DFT results

DFT (LDA) gives Ni4GeSi3 (space group Pm, no. 6) (+1.5% uniaxial strain along [001], other dimensions held) a DOS within ~0.2 eV of E_F of 0.281 states/eV per atom, an E_strain of 2.035 meV/atom and a uniaxial stress σ (positive in tension) of 3.541 GPa.
PBE+U predicts that CuV2As2O10 (space group P21/c, no. 14) has a maximum site-projected spin moment of 1.060 μB.
Experimentally, SrZrO3 (Pnma) has a volume of 13.79 Å³/atom (diffraction). rigid-ion Morse (force field) predicts that SrZrO3 (space group P4/mbm, no. 127) has a V/N of 14.1 Å³ per atom.
Experiment gives BiTeI (P-3m1) a band gap of 0.38 eV. r2SCAN+rVV10 predicts that BiTeI (space group P63mc, no. 186) has a calculated lowest direct band-gap energy E_dir of 1.531 eV.
rev-vdW-DF2 gives GeC (space group P63/mmc) a conduction-band effective mass of 0.10 m_0.
rev-vdW-DF2 gives SnCdSeTe (space group Pmn21, no. 31) (on the lattice of SnGeSeTe) a DOS within ~0.2 eV of E_F of 0.091 states/eV per atom.
PET-OMat-S (machine-learned potential) gives ZrTi3O8 (space group C222) (+3% biaxial strain in the (010) plane) a V/N of 12.7 Å³ per atom.
PBE+U gives Ba2CrSi2O8 (space group Pba2, no. 32) an a of 8.448 Å, a unit cell dimension b of 8.685 Å and a cell parameter along the c axis of 5.295 Å.